When Br_S in TaSnS2Se2 (P-3m1) (substituted fraction x = 1/8) is calculated with r2SCAN+D3(BJ), the substitution energy is 0.5 eV.

When V_Ni^{0} in NiCu2Si (I-4m2) (32-site supercell, all Δμ = 0 relative to the elemental phases) is calculated with DFT (PBEsol), the defect formation energy is 1.3 eV.

When Hf substituting for La in La2ZnTiO6 (P21/c) (1 in 8) is calculated with HSEsol, the calculated widest gap near the Fermi level is 3.006 eV, the calculated gap between filled and empty levels is 1.647 eV, the net spin moment of the cell is 1 μB and the largest spin moment on one atom is 0.681 μB. Experiment gives undoped La2ZnTiO6 (P21/c) a band gap of 3.9 eV (powder, diffuse reflectance).

We ran SG4 on the Ba3SiO(001) surface (Pnma) (11.1 Å thick) and found that its electron affinity is 1.4 eV.

We ran HSE06+D3(BJ) on Fe_Ga (site 1 of 4) in In4Ga4SSe7 (Cm) (substituted fraction x = 1/8) (remark: doubtful) and found that its calculated widest gap near the Fermi level is 0.366 eV.

When a (001) film of Ti2MoGe2Si4 (about 13 Å thick (on the ordered crystal's own axes), with Pt for the outermost Si) is calculated with DFT (PBEsol), the density of states within about 0.2 eV of the Fermi level is 0.678 states/eV per atom.

We ran hybrid DFT (HSE06) on Lu_In in B1 InSe (substituted fraction x = 1/16) and found that its density of states within about 0.4 eV of the Fermi level is 0.369 states/eV per atom.

We ran EAM (force field) on W5Al6 (Cmmm) and found that its shear modulus (Hill average) is 42.22 GPa, its Young's modulus (Hill average) is 115.2 GPa, its highest zone-centre vibration of the computed cell is 306.2 cm⁻¹, its Poisson's ratio (Hill average) is 0.365, its longitudinal speed of sound in a polycrystal is 4.597 km/s and its transverse speed of sound in a polycrystal is 2.122 km/s.

We ran r2SCAN+D3(BJ) on Ge_Zr^{0} in Zr2TaGe2 (P4/mbm) (40-atom host supercell) and found that its density of states within about 0.4 eV of the Fermi level is 0.438 states/eV per atom.

We ran vdW-DF2 on ZnHgSe2 (Cm) and found that its bulk modulus is 38 GPa.

We ran hybrid DFT (HSE06) on the Nb5Al3(101) surface (I4/mcm) (11.3 Å thick) and found that its work function is 4.1 eV.

We ran DFT (PBEsol) on a neutral C interstitial in LaRh6Se8 (R-3) (30-atom cell) and found that its density of states within about 0.4 eV of the Fermi level is 0.440 states/eV per atom.